[PBE+D3] trigonal Ga4Se3S [P3m1, no. 156]: computed widest gap near the Fermi level = 0.950 eV, computed gap between filled and empty levels = 0.950 eV
[HSE06+D3(BJ)-ATM] rhombohedral Ga3Al2As5 [R3m, no. 160]: computed widest gap near the Fermi level = 1.778 eV, computed gap between filled and empty levels = 1.778 eV [measured: Al0.40Ga0.60As (alloy, F-43m): band gap = 1.92 eV (film, 296 K, band-edge photoluminescence peak energy, composition by AES)]
[DFT (PBEsol)] hexagonal LaH2F [P6/mmm, no. 191], neutral fluorine vacancy, calculated in a cell of 32 atoms: computed widest gap near the Fermi level = 1.403 eV, computed gap between filled and empty levels = 0.420 eV
[revPBE+D3] InGa2As3 [Cm], neutral In vacancy, 30-atom cell: computed widest gap near the Fermi level = 0.517 eV, computed gap between filled and empty levels = 0.000 eV
[HSE06 hybrid DFT] In5GaN6 [P31m]: computed widest gap near the Fermi level = 0.989 eV, computed gap between filled and empty levels = 0.989 eV
[WC] cubic ZrOS: computed widest gap near the Fermi level = 2.317 eV, computed gap between filled and empty levels = 2.317 eV
[DFT (PBEsol)] orthorhombic SnSi3O8 [Cmmm, no. 65]: computed widest gap near the Fermi level = 3.325 eV, computed gap between filled and empty levels = 3.325 eV
[PBE+D3(BJ)] ScAgP2S6 [P-31c]: computed widest gap near the Fermi level = 1.861 eV, computed gap between filled and empty levels = 1.861 eV
[DFT (PBE)] rhombohedral ScAl5N6 [R3, no. 146], neutral nitrogen vacancy (site 1 of 4), calculated in a cell of 24 atoms: computed widest gap near the Fermi level = 2.727 eV, computed gap between filled and empty levels = 0.000 eV
[GFN1-xTB (tight binding)] cubic Ag4Br3Cl [Pm-3m, no. 221], neutral bromine self-interstitial, calculated in a cell of 32 atoms: computed widest gap near the Fermi level = 1.780 eV, computed gap between filled and empty levels = 0.000 eV
[HSE06 hybrid DFT] tetragonal B3AlP4 [P-4m2, no. 115], neutral phosphorus vacancy (next to 2 B), calculated in a cell of 32 atoms: computed widest gap near the Fermi level = 0.528 eV, net spin moment of the cell = 1 μB, largest spin moment on one atom = 0.114 μB
[DFT (PBE)] cubic K2TaNbO6 [Fm-3m, no. 225], neutral potassium vacancy, calculated in a cell of 30 atoms: computed widest gap near the Fermi level = 1.711 eV, computed gap between filled and empty levels = 0.000 eV [measured: undoped KTa0.5Nb0.5O3 (alloy): band gap = 3.6 eV]
[DFT (PBEsol)] monoclinic ScGaYAlN4 [Pm, no. 6], neutral nitrogen vacancy (next to 2 Ga, 1 Sc and 1 Y), calculated in a cell of 32 atoms (remark: doubtful: the moment doesn't fit the electron count, so bands are partly filled on this k-mesh): computed widest gap near the Fermi level = 0.809 eV, computed gap between filled and empty levels = 0.000 eV
[DFT (PBEsol)] tetragonal AgGaS2: computed widest gap near the Fermi level = 0.832 eV, computed gap between filled and empty levels = 0.832 eV [measured: band gap = 2.73 eV]
[HSE06@PBE] tetragonal HfZrSi2O8 [I-4m2, no. 119]: computed widest gap near the Fermi level = 6.828 eV, computed gap between filled and empty levels = 6.828 eV
[DFT-LDA] wurtzite SiC, neutral silicon vacancy, calculated in a cell of 48 atoms: computed widest gap near the Fermi level = 1.529 eV, computed gap between filled and empty levels = 0.000 eV [measured: undoped SiC (2H, P63mc): band gap = 3.2 eV]
[HSE06+D3(BJ)] trigonal CdZn2O3 [P3m1, no. 156]: computed widest gap near the Fermi level = 1.519 eV, computed gap between filled and empty levels = 1.519 eV
[HSE06 hybrid DFT] trigonal LaYO3 [P3m1, no. 156], titanium at the yttrium position, 16.7% Ti-doped, under -1.2% (0001) epitaxial strain: computed widest gap near the Fermi level = 3.239 eV, computed gap between filled and empty levels = 1.753 eV, net spin moment of the cell = 1 μB, largest spin moment on one atom = 0.437 μB
[HSE06 hybrid DFT] AgCoO2 [R-3m], neutral Co-on-Ag antisite, 28-atom cell: computed widest gap near the Fermi level = 1.875 eV, computed gap between filled and empty levels = 1.875 eV, net spin moment of the cell = 2 μB, largest spin moment on one atom = 2.088 μB
[vdW-DF-C09] hexagonal MgZnSe2 [P63mc, no. 186], antimony at the magnesium position, doped with 12.5% antimony (remark: doubtful: the moment doesn't fit the electron count, so bands are partly filled on this k-mesh): computed widest gap near the Fermi level = 0.815 eV, computed gap between filled and empty levels = 0.000 eV
[PBEsol+D3(BJ)] t-Se, substitutional arsenic impurity, 1 out of 27: computed widest gap near the Fermi level = 0.331 eV, computed gap between filled and empty levels = 0.000 eV [measured: undoped Se (hexagonal selenium, P3121): band gap = 1.8 eV (quoted experimental value)]
[HSE06@PBE] wurtzite MgO [P63mc, no. 186]: computed widest gap near the Fermi level = 5.069 eV, computed gap between filled and empty levels = 5.069 eV [measured: MgO (rock-salt, Fm-3m): band gap = 7.8 eV (approximate)]
[DFT-LDA] monoclinic In3Al5P8 [Cm, no. 8], germanium at the aluminum position (site 4 of 5), 1 out of 10: computed widest gap near the Fermi level = 0.821 eV, computed gap between filled and empty levels = 0.000 eV
[PBE0] rhombohedral HfSiC2 [R3m, no. 160]: computed widest gap near the Fermi level = 2.705 eV, computed gap between filled and empty levels = 2.705 eV
[PBE+D3(BJ)] orthorhombic Ga2Al3P5 [Imm2, no. 44]: computed widest gap near the Fermi level = 1.603 eV, computed gap between filled and empty levels = 1.603 eV
[WC] rhombohedral SiC3 [R3m, no. 160], -0.75% biaxial epitaxial strain on (0001), i.e. {111} referred to the cubic parent cell: computed widest gap near the Fermi level = 1.164 eV, computed gap between filled and empty levels = 1.164 eV
[HSE06 hybrid DFT] Mo2S3Se [P3m1], neutral Se-on-Mo antisite (next to 3 S and 3 Se), 24-atom cell: computed widest gap near the Fermi level = 0.587 eV, computed gap between filled and empty levels = 0.243 eV [measured: Mo2S3Se (alloy, P63/mmc): optical gap = 1.79 eV (1 layer, photoluminescence)]
[rSCAN] GeH, neutral germanium vacancy in a sheet, calculated in a cell of 36 atoms: computed widest gap near the Fermi level = 0.428 eV, computed gap between filled and empty levels = 0.428 eV
[DFT (PBEsol)] tetragonal ScSi2NbO8 [I-4m2, no. 119]: computed widest gap near the Fermi level = 2.973 eV, computed gap between filled and empty levels = 2.973 eV
[r2SCAN0] triclinic GaAl5P6 [P1, no. 1], neutral gallium antisite on the aluminum site (site 3 of 5), calculated in a cell of 48 atoms: computed widest gap near the Fermi level = 3.356 eV, computed gap between filled and empty levels = 3.356 eV
[B3LYP] monoclinic WMoO6 [P21/m, no. 11]: computed widest gap near the Fermi level = 2.638 eV, computed gap between filled and empty levels = 2.638 eV
[HSE06@PBE] tetragonal Cs2Na2TeS [P4mm, no. 99], arsenic at the sulfur position, 1 out of 4: computed widest gap near the Fermi level = 1.068 eV, computed gap between filled and empty levels = 1.009 eV, net spin moment of the cell = 1 μB, largest spin moment on one atom = 0.258 μB